DFT results

With DFT-PBEsol, we obtain for CoFe [Cmmm] (+0.5% uniaxial strain along [001]) a lattice constant a of 2.768 Å, a lattice constant b of 3.977 Å, a lattice constant c of 3.958 Å, a density of 8.746 g/cm³, a mean distance to the nearest neighbour of 2.415 Å and a shortest distance from Fe to its first shell of neighbours of 2.415 Å. When unstrained CoFe (wairauite, Pm-3m) is measured, the density is 8.23 g/cm³ (calculated from X-ray cell).

Calculations on Bi2PbSnO6 [Pmm2] with DFT-PBEsol yield a theoretical band gap of 0.65 eV.

Calculations on Al1 Co1 Ti2 [No. 160] with DFT-PBE yield a magnetic moment of 0.06 μB/atom.

Calculations on B2 Co1 Mn1 [No. 31] with revPBE yield a magnetic moment of 0.49 μB/atom. Experiment gives Co0.5Mn0.5B (alloy, Pnma) a saturation moment per atom of 0.4245 μB (VSM).